Calculations on BaZrFe4P4 in C2/m (+1.6% biaxial strain in the (100) plane) with DFT (PBEsol) yield a N(E) within ~0.2 eV of E$_F$ of 0.654 states/eV per atom. With DFT-LDA, we obtain for MoPt in P-6m2 (-3% biaxial strain in the (0001) plane, other dimensions held) a N(E) within ~0.2 eV of E$_F$ of 0.718 states/eV per atom and an average electron speed at the Fermi level of 6.079 10⁵ m/s. Calculations on Ag$_2$CuSn in Fm-3m, No. 225 with DFT (PBE) yield a N(E) within ~0.2 eV of E$_F$ of 0.216 states/eV per atom, an average electron speed at the Fermi level of 11.92 10⁵ m/s, an elastic stiffness c11 of 71.93 GPa, an elastic stiffness c12 of 82.26 GPa and an elastic stiffness c44 of 29.07 GPa. With DFT (PBEsol), we obtain for L12-ordered Au$_3$Cu (under uniaxial strain of -1% in the [001] direction) (remark: doubtful) a N(E) within ~0.2 eV of E$_F$ of 0.315 states/eV per atom. With DFT (PBEsol), we obtain for Pb3Hg2Te5 in C2/m (-2.4% biaxial strain in the (100) plane) a N(E) within ~0.2 eV of E$_F$ of 0.322 states/eV per atom, a strain energy E$_s$ of 6.339 meV per atom and an avg. in-plane stress (+ = tension) of -1.414 GPa. With DFT (PBE), we obtain for HfPtSe$_2$Te$_2$ in P2/m, No. 10 (remark: doubtful) a N(E) within ~0.2 eV of E$_F$ of 0.271 states/eV per atom. In the lab, Fe (Im-3m) shows a shear modulus of 80 GPa (99.9+% purity), a Young's modulus of 205 GPa (polycrystal, mean of compiled measurements) and a C11 of 234 GPa (bcc, single crystal, 298 K). With DFT (PBEsol), we obtain for Fe (iron) in Im-3m, No. 229 (Fmmm input geometry) a N(E) within ~0.2 eV of E$_F$ of 0.904 states/eV per atom, an average electron speed at the Fermi level of 4.190 10⁵ m/s, a spin polarization ratio near the Fermi energy of 47.45 %, a VRH shear modulus G of 101.7 GPa, an E$_{VRH}$ of 265.4 GPa and an elastic stiffness c11 of 325.2 GPa. Calculations on PtAg in P-6m2, No. 187 (under uniaxial strain of +2.25% in the [0001] direction) with r2SCAN meta-GGA yield a N(E) within ~0.2 eV of E$_F$ of 0.376 states/eV per atom, an average electron speed at the Fermi level of 9.282 10⁵ m/s, a strain energy E$_s$ of 4.817 meV per atom and an applied uniaxial stress (σ > 0 for tension) of 4.421 GPa. Calculations on NiCu$_3$Al$_4$ in Pmmm, No. 47 with DFT (PBE) (remark: doubtful: the k-mesh, or the interpolation on it, may be too coarse) yield a N(E) within ~0.2 eV of E$_F$ of 0.205 states/eV per atom. With DFT-LDA, we obtain for Sr$_2$AsH in P4/mmm, No. 123 (biaxial ε$_∥$ = -2%, (001) plane) (remark: doubtful) a N(E) within ~0.2 eV of E$_F$ of 0.026 states/eV per atom. Calculations on orthorhombic Ag$_3$Sn (biaxial ε$_∥$ = -2.4%, (001) plane) with DFT (PBEsol) (remark: doubtful: the k-mesh, or the interpolation on it, may be too coarse) yield a N(E) within ~0.2 eV of E$_F$ of 0.280 states/eV per atom. Calculations on Ga$_3$NSb$_2$ in Immm, No. 71 with DFT-LDA yield a N(E) within ~0.2 eV of E$_F$ of 0.289 states/eV per atom. Calculations on CoNi$_2$TeO$_6$ in R3, No. 146 with DFT (PBEsol) (remark: doubtful) yield a N(E) within ~0.2 eV of E$_F$ of 0.599 states/eV per atom. With r2SCAN+rVV10, we obtain for Ga$_2$SbI in P-6m2, No. 187 a N(E) within ~0.2 eV of E$_F$ of 0.403 states/eV per atom. Calculations on BaPtSi3 in I4mm (-0.5% uniaxial strain along [001]) with RPBE yield a N(E) within ~0.2 eV of E$_F$ of 0.364 states/eV per atom, a strain energy E$_s$ of 0.197 meV per atom and an applied uniaxial stress (σ > 0 for tension) of -0.540 GPa. Calculations on VTi$_3$Si$_3$Ge in Pm, No. 6 (same cell size and shape as ZrTi$_3$Si$_3$Ge) with optB86b-vdW yield a N(E) within ~0.2 eV of E$_F$ of 0.590 states/eV per atom.